Rb₄HfS₄ in #121 (2 GPa) was studied in HSE, where its cell parameter a equals 7.636 Å, its c-axis length equals 11.39 Å, its ρ_calc equals 3.244 g/cm^3, its mean distance to the closest neighbouring atom equals 2.714 Å, its shortest Rb–neighbor distance in the first coordination shell equals 3.113 Å and its first-shell Rb bond distance (max.) equals 3.137 Å. Within GGA-PBEsol, Li₄NCl in #166 is found to have a cell parameter a of 3.612 Å, a c-axis length of 19.62 Å, a ρ_calc of 1.735 g/cm^3, a mean distance to the closest neighbouring atom of 2.068 Å, a shortest Li–neighbor distance in the first coordination shell of 1.906 Å and a first-shell Li bond distance (max.) of 2.139 Å. Measurements on Li4NCl (R-3m) find a = 3.661, c = 19.743 Å (powder X-ray diffraction).